{"compound": "orthorhombic ordered CdS0.5Te0.25Se0.25", "space_group": "Pmm2, No. 25", "system": "Sb(Se), 1 in every 4 substituted", "method": "r²SCAN", "substitution energy E_sub [eV]": 2.31}
{"compound": "trigonal ordered W0.5Mo0.5Al5", "space_group": "P312, No. 149", "system": "Si(Al) (site 2 of 5), 1 in every 30 substituted", "method": "GGA-PBE", "electronic density of states near the Fermi level (within about 0.4 eV) [states/eV per atom]": 0.202}
{"compound": "corundum-type In2O3", "method": "GGA-PBE", "volume per atom [Å3/atom]": 13.2, "experiment": "volume 12.61 Å³/atom (diffraction)"}
{"compound": "orthorhombic ordered PbS0.25Se0.25Te0.5", "space_group": "Pmm2, No. 25", "system": "S(Te)[0] (site 1 of 2), 32-atom supercell, referenced to the pure elements", "method": "PET-OMat-S (machine-learned potential)", "formation enthalpy [eV]": -0.20}
{"compound": "orthorhombic Ga2La", "space_group": "Imma, No. 74", "method": "r2SCAN+D3(BJ)", "electronic density of states near the Fermi level (within about 0.2 eV) [states/eV per atom]": 0.571}
{"compound": "orthorhombic CoMo3B3", "space_group": "Cmcm, No. 63", "method": "AM05", "remark": "doubtful: it includes the strain energy of another functional's geometry", "ΔEf [eV/atom]": -0.60}
{"compound": "Nb2C", "system": "(100) slab, ≈11 Å thick, Nb → W substitution at the outermost Nb sites", "method": "LDA", "electronic density of states near the Fermi level (within about 0.2 eV) [states/eV per atom]": 0.603}
{"compound": "alpha-GeSe", "system": "2D sheet, 4-layer", "method": "rev-vdW-DF2", "valence band maximum below the vacuum level [eV]": 4.73, "experiment": "GeSe (orthorhombic layered, Pnma): ionisation energy 5.48 eV (XPS)"}
{"compound": "orthorhombic MnP(001) slab", "space_group": "Pnma, No. 62", "system": "11.6 Å thick layer", "method": "PET-MAD-S 1.6 (machine-learned potential)", "specific surface energy [J/m2]": 2.57}
{"compound": "rhombohedral ordered In0.25Ga0.25Al0.5Sb(11-20) slab", "space_group": "R3m, No. 160", "system": "11.0 Å thick layer", "method": "GGA-PBE", "remark": "doubtful: it includes the strain energy of another functional's geometry", "specific surface energy [J/m2]": 0.44}
{"compound": "NbCo6Ge6", "space_group": "P6/mmm", "system": "(10-11) surface, 11.2 Å film", "method": "GGA-PBEsol", "workfunction [eV]": 4.89}
{"compound": "cubic Zr4C3N", "space_group": "Pm-3m, No. 221", "method": "r²SCAN", "ΔEf [eV/atom]": -1.33}
{"compound": "tetragonal CrAg3O4Cl", "space_group": "P4/nmm, No. 129", "method": "LDA", "remark": "doubtful", "static εr": 12.1}
{"compound": "trigonal ordered Cd0.75Hg0.25S", "space_group": "P3m1, No. 156", "method": "GGA-PBEsol", "cell parameter a [Å]": 4.140, "unit-cell parameter c [Å]": 13.47}
{"compound": "C49-TiSi2(001) slab", "system": "7.1 Å thick layer", "method": "revPBE", "electronic density of states near the Fermi level (within about 0.2 eV) [states/eV per atom]": 0.442}
{"compound": "rhombohedral Sb2SSeTe", "space_group": "R3m, No. 160", "system": "2D sheet, thickness 1 layer", "method": "MACE-MPA-0+D3(BJ) (machine-learned potential)", "ΔEf [eV/atom]": -0.16}
{"compound": "FeSi-type RuSi", "space_group": "P2_13, No. 198", "system": "Cu(Ru), 1 in every 32 substituted", "method": "PET-OMat-S (machine-learned potential)", "substitution energy E_sub [eV]": 0.86}
{"compound": "trigonal Na2TeO3", "space_group": "P-3, No. 147", "method": "GGA-PBEsol", "electron band mass [m0]": 1.10}
{"compound": "shandite-type Sn2Co3S2", "method": "vdW-DF-cx", "largest atomic spin magnetic moment [μ_B]": 0.332, "experiment": "ordered moment 0.28 μB (for Co, roughly, at 8 K, by neutron diffraction, on co-aligned single crystals)"}
{"compound": "trigonal Al2NP(11-20) slab", "space_group": "P3m1, No. 156", "system": "10.5 Å thick layer", "method": "r²SCAN", "electron affinity (EA) [eV]": 3.85}
{"compound": "trigonal ordered NiP0.5As0.5", "space_group": "P3m1, No. 156", "system": "V(P)[0], simulation box of 36 atoms", "method": "GGA-PBEsol", "mean outward relaxation of the nearest neighbours around the defect [Å]": 0.274, "maximum host-atom displacement [Å]": 0.404}
{"compound": "tetragonal LaOBiS2", "system": "2D sheet, 2-layer", "method": "HSE06@PBE", "electron affinity (EA) [eV]": 4.40}
{"compound": "HfSe2", "system": "Pt(Hf) in a sheet, 1 in every 12 substituted", "method": "HSE", "valence band maximum below the vacuum level [eV]": 5.89}
{"compound": "trigonal Zn3Mg3S5Se", "space_group": "P3m1, No. 156", "system": "P(S) (site 4 of 5), 20% P doping", "method": "GGA-PBE", "remark": "doubtful", "net spin magnetic moment per cell [μ_B]": 0.159, "largest atomic spin magnetic moment [μ_B]": 0.061}
{"compound": "orthorhombic VOCl", "space_group": "Pmmn, No. 59", "system": "2D sheet, thickness 1 layer", "method": "LDA", "remark": "doubtful: it includes the strain energy of another functional's geometry", "ΔEf [eV/atom]": -1.97}
{"compound": "hexagonal Ta2N(10-10) slab", "space_group": "P-31m, No. 162", "system": "9.1 Å thick layer", "method": "GGA-PBEsol", "workfunction [eV]": 4.07}
{"compound": "hexagonal ordered W0.25Mo0.75S2", "space_group": "P-6m2, No. 187", "method": "SevenNet-0+D3(BJ) (machine-learned potential)", "c44 [GPa]": 15.21}
{"compound": "marcasite FeTe2(001) slab", "space_group": "Pnnm, No. 58", "system": "7.7 Å thick layer", "method": "HSE", "largest atomic spin magnetic moment [μ_B]": 2.365}
{"compound": "Bi2ScSbTe6", "system": "Ga(Bi) (site 2 of 2) in a sheet, 1 in every 4 substituted", "method": "GGA-PBE", "remark": "doubtful", "electron affinity (EA) [eV]": 4.22}
{"compound": "tetragonal CoFe4(001) slab", "space_group": "I4/mmm, No. 139", "system": "7.1 Å thick layer", "method": "GGA-PBE", "average distance from each atom to its closest neighbor [Å]": 2.448, "film thickness (nucleus to nucleus) [Å]": 5.641, "smallest interatomic separation [Å]": 2.445}
{"compound": "1T-CrTe2", "space_group": "P-3m1", "system": "sheet, 1 layer", "method": "optB88-vdW", "remark": "doubtful: it includes the strain energy of another functional's geometry", "ΔEf [eV/atom]": -0.01}
{"compound": "monoclinic ordered GeS0.5Se0.5(010) slab", "space_group": "Cm, No. 8", "system": "5.8 Å thick layer", "method": "GLLB-SC", "theoretical lowest direct bandgap [eV]": 1.189, "experiment": "bulk GeS0.5Se0.5 (alloy, Pnma): smallest direct gap 1.38 eV (polarised absorption and photoreflectance)"}